Q: What does PBEsol give for ordered Ta0.25Nb0.75O2 (space group No. 65)?
A: The density of states within about 0.4 eV of the Fermi level is 0.466 states/eV per atom.

Task: estimate the AM05 result for LaIrSi3 (space group No. 107).
Answer: density of states within about 0.4 eV of the Fermi level 0.318 states/eV per atom

Task: estimate the LDA result for a 2D sheet of PbBr2 (space group No. 62) (2 layers).
Answer: electron affinity 4.66 eV

Q: What does PBEsol+D3(BJ) give for a N_O center (next to 1 Cd and 3 Sn) in CdSn2O3 (space group No. 12) (1 in 18)?
A: The net spin moment of the cell is 0.998 μB and the largest spin moment on one atom is 0.235 μB.

Q: What does HSE06@PBE give for a (10-11)-oriented PbSb2O6-type SrSb2O6 surface (14.0 Å film)?
A: The theoretical band gap is 3.95 eV.
As measured, bulk SrSb2O6 (P-31m) has a band gap of 5.0 eV (powder, optical).

Q: What does rev-vdW-DF2 give for NbW3Se8 (space group Pmm2)?
A: The formation energy is -0.63 eV/atom.

Q: What does AM05 give for a (11-20)-oriented KYS2 surface (space group No. 166) (6.1 Å film)?
A: The electron affinity is 2.21 eV.

Task: estimate the AM05 result for Tl2ZnCl4 (space group P21).
Answer: formation energy -1.22 eV/atom